DFT results

- CuAl3 [Pm-3m], (111) facet, 6.7 Å film: PBE computed E_g 0.0 eV
- Al3GaN4 [Pm-3m]: GW (G0W0@PBEsol) computed E_g 3.4 eV; vs experimental value: Al3GaN4 (alloy, P63mc): band gap = 5.2 eV (film, doped, 295 K, photoluminescence)
- HfSSe [P3m1], ultrathin sheet, 3 layers: r2SCAN+rVV10 computed E_g 0.9 eV
- thortveitite-type In2Ge2O7 [C2/m], (110) surface, 15.7 Å film: PBE0@PBE computed E_g 4.1 eV; vs experimental value: bulk In2Ge2O7 (C2/m): band gap = 4.43 eV
- Hf2TiSiO8 [Imm2]: r2SCAN+rVV10 computed E_g 2.7 eV
- HfNi4As2, (001)-oriented slab, about 8 Å thick (on the ordered crystal's own axes), with Fe for the outermost Ni: r2SCAN+rVV10 computed E_g 0.0 eV
- LuScNi2Sb2 [R3m], (11-20) surface, 6.5 Å film: PBEsol computed E_g 0.0 eV
- Na6SbBi [P-6m2]: HSE06 computed E_g 0.6 eV